Computed values

crystal  space group  system  functional  remark  result  lab value
ThOTe  P4/nmm  -  r²SCAN+rVV10  -  total magnetic moment per atom 0.00 μB per atom  -
CoSnWO₆  P4₂nm  -  r²SCAN+U+rVV10  -  volume 11.3 A^3/atom  -
Ca₅P₃  C2/m  -  r²SCANh  the magnetic order is undecided  largest site-resolved magnetic moment 0.06 μB; magnetic polarization J 0.06 T  -
NiPd2  P-3m1  (01-11) surface  DFT-r2SCAN  -  WF 4.94 eV  -
La₄NiTi₂N₇  I4mm  -  DFT-r2SCAN  the magnetic order is undecided  largest site-resolved magnetic moment 0.69 μB; magnetic polarization J 0.00 T  -
Th2Se3  Pnma  -  DFT-r2SCAN  the magnetic order is undecided  largest site-resolved magnetic moment 0.11 μB; magnetic polarization J 0.04 T; abs(P(E_F)) 42 %  -
Sn₂Mo₃O₈  R3m  -  r²SCAN+rVV10  -  volume 14.7 A^3/atom  -
Mn2GeSe5  P-3  -  r²SCAN+rVV10  -  total magnetic moment per atom 0.88 μB per atom  -
BaCoInO4  P63  -  r²SCAN+U  -  calculated E_g (direct) 1.75 eV  -
SrPbLaFeO6  P21  -  r²SCAN+U  -  E_f -2.40 eV atom⁻¹  -
Ca₃N₂  C2/m  -  a fit to the RPA's screening (on r²SCAN's bands)  -  range-separation parameter μ 1.25 Å⁻¹  -
Ni₂GeTe₅  R3̄m  -  r²SCAN+rVV10  -  E_f -0.19 eV atom⁻¹  -
CuGaO₃  C2/c  -  DFT-r2SCAN  -  calculated E_g (direct) 1.02 eV  -
MnF₃  R3̄  -  r²SCAN+U  -  B_0 18 GPa  -
Ti₄ON₄  I4/m  -  DFT-r2SCAN  -  B_0 251 GPa  -
LaCo₉Si₄  I4/mcm  -  DFT-r2SCAN  -  E_f -0.39 eV atom⁻¹  -
Ho₃Co₁₁B₄  P6/mmm  -  DFT-r2SCAN  -  theoretical density 9.37 g/cc; energy above the lowest-energy combination of other phases 33 meV/atom; electronic density of states at the Fermi level N(E_F) 0.65 per eV per atom  -
Y₈MnFe₄Sc₃O₂₄  Cc  -  DFT-HSE06  -  E_f -3.11 eV atom⁻¹  -
KLiTl3Lu3Cd3ZnMn2S13  P3m1  -  DFT-HSE06  -  calculated band gap 2.16 eV  -
BaSrYNbO6  P42/n  -  DFT-r2SCAN  -  shear modulus 74 GPa; Young's modulus E 191 GPa  -
ZrTi₂Si  P4₂/n  -  DFT-r2SCAN  -  E_f -0.52 eV atom⁻¹  -
Cu2ZrO5  P-1  -  DFT-r2SCAN  -  E_f -1.67 eV atom⁻¹  -
β-Fe₂O(PO₄)  I4₁/amd  -  r²SCANh  -  largest site-resolved magnetic moment 3.80 μB; magnetic polarization J 0.00 T; lowest energy among non-FM spin configurations, referenced to FM -57 meV per magnetic atom  Fe2O(PO4) (Pnma): ordered moment 4.22 μB (for Fe, the larger of two iron sites, at 12.1 K)
NaCa2YFe2Nb2O12  Cc  (010) surface  DFT-r2SCAN  -  γ_surf 1.89 J/m²  -